formula	symmetry	case	functional	remark	result	experiment
CsRb(SH)(SeH)	Pm, No. 6	-	r2SCAN+rVV10	-	calculated band gap 3.2 eV	-
Ga36AsN35	Pm, No. 6	-	r²SCAN	-	volume per atom 12 Å³/atom	-
Hf2Zr2N5H	C2, No. 5	-	PBEsol	-	formation enthalpy -1.6 eV atom⁻¹	-
inverse Heusler Mn2NiSn	-	-	r²SCAN	-	magnetic moment 0.1 μ_B/atom	Mn2NiSn (alloy, Fm-3m): saturation moment per atom 0.7 μB (3 K, SQUID M(H) extrapolated from 7 T to zero field)
Sc3Mg2B4	P-3m1, No. 164	-	r²SCAN	-	rigidity modulus 76 GPa; Young's modulus E 182 GPa	-
Nb7Pd14PtAu5	Cm, No. 8	-	r²SCAN	-	formation enthalpy -0.3 eV atom⁻¹	-
TiGaAl2(112) surface	I4/mmm, No. 139	-	r²SCAN	-	E_vac − E_F 4.2 eV	-
YCo5(21-31) surface	P6/mmm, No. 191	-	r²SCAN	-	surface energy 2.0 J/m^2	-
Ir10Cu2Au16Be12Cd2Al3	C2/m, No. 12	-	r²SCAN	-	magnetic moment 0.0 μ_B/atom	-
SrZrGeO5	C2/c, No. 15	-	HSE06	-	calculated band gap 5.5 eV	-
Na15Cu(CN2)8	Cm, No. 8	no spin	r²SCAN	-	formation enthalpy -0.5 eV atom⁻¹	-
Cs2Ag2PdTe3(001) surface	P2_1/m, No. 11	-	RPBE	on (001), next to Cs and Te	dissociative chemisorption energy of O2 with fragments on neighbouring sites at the RPBE level -2.04 eV	-